Simulation summary

When WMoS4 (P-6m2, #187) is calculated with r2SCAN+rVV10, the mean atomic volume is 18.1 A^3/atom. When LiIr (P-6m2, #187) is calculated with r2SCAN, the mean atomic volume is 13.3 A^3/atom. As measured, it has a volume of 13.36 Å³/atom (diffraction).